Computed values

At the PET-MAD-S 1.6 (machine-learned potential) level, hexagonal Cd2MgS3 in P63mc, hexagonal shows a volume of 24.5 Å³/atom.

At the GFN1-xTB (tight binding) level, orthorhombic Al3GaAs4 in Amm2, orthorhombic shows a volume of 22.2 Å³/atom.

According to GGA-PBE, NaCl-type strontium sulfide (ε_biax = +1.2% in the (110) plane) has a volume of 28.3 Å³/atom. Experimentally, unstrained SrS (Fm-3m) has a volume of 27.26 Å³/atom (diffraction).

According to PET-OMat-S (machine-learned potential), alpha-lithium iron phosphate (ε_biax = -2% in the (001) plane) (remark: not the ground state) has a volume of 10.5 Å³/atom. When unstrained LiFePO4 (Pnma) is measured, the volume is 10.41 Å³/atom (293 K, diffraction).